First-principles data

Within DFT (r2SCAN), KPt2Al3 in P-3m1 is found to have a V/N of 21 Å³ per atom.
Bi2O3 in Cmc21 was studied in DFT-PBE, where its V/N equals 17 Å³ per atom. Experimentally, Bi2O3 (P-421c) has a volume of 16.88 Å³/atom (diffraction).
Within DFT-PBE, Np3Os4Pt5 in R3m is found to have a V/N of 18 Å³ per atom.
Hg3Se2Br2 in I213 was studied in r2SCAN+D4, where its V/N equals 30 Å³ per atom. Experiment gives Hg3Se2Br2 (C2/m) a volume of 28.79 Å³/atom (diffraction).
Within DFT (r2SCAN), Os3As2P4 in Pnnm is found to have a V/N of 16 Å³ per atom.
Within DFT (r2SCAN), Y2Sc6O3 in I4/mmm is found to have a V/N of 18 Å³ per atom.
Y2Br3 in C2/m was studied in r2SCAN+rVV10, where its V/N equals 29 Å³ per atom.
YCoAl4 in Pmma was studied in DFT (r2SCAN), where its V/N equals 17 Å³ per atom.